Simulation summary

HfNb₂Mo₃N₆ (P6̄m2), P-6m2 order with 17% unlike pairs by LDA (VWN) (remark: doubtful: it includes the strain energy of another functional's geometry) => energy per atom referenced to the P3m1 atomic arrangement 0.061 meV atom⁻¹
Ni6BSi2 (P-62m) by DFT (LDA) => formation energy -0.53 eV per atom
Nb3VO8 (P2/m), -1.5% biaxial strain in the (001) plane by DFT (PBE) => maximum first-shell bond length around vanadium 2.005 Å, strain perpendicular to the (001) plane 1.770 %
WMoO₆ (P4mm), -1.5% biaxial strain in the (001) plane by DFT (PBE) => lowest zone-center optical phonon frequency (negative if imaginary) -377.9 1/cm
SnGeSeTe, two-dimensional crystal, -1.6% uniaxial strain in its plane, at right angles to a shortest lattice vector by DFT (PBE) (remark: doubtful) => ionization potential 3.88 eV
Sn2SSe3, sheet by DFT (LDA) => harmonic average of the effective mass of holes over crystal directions 0.364 m₀
Pb₂ZnTe₃ (P3̄m1) by DFT (PBE) => unit-cell parameter a 4.435 Å, cell parameter along the c axis 11.04 Å, D_calc 7.613 g/cm³, mean nearest-neighbour (NN) spacing 3.105 Å
Ni (nickel) (Im3̄m) by PET-OMat-S (machine-learned potential) => atomic volume 10.8 Å³/atom; vs measured: Ni (Fm-3m): volume = 10.94 Å³/atom (293 K, diffraction)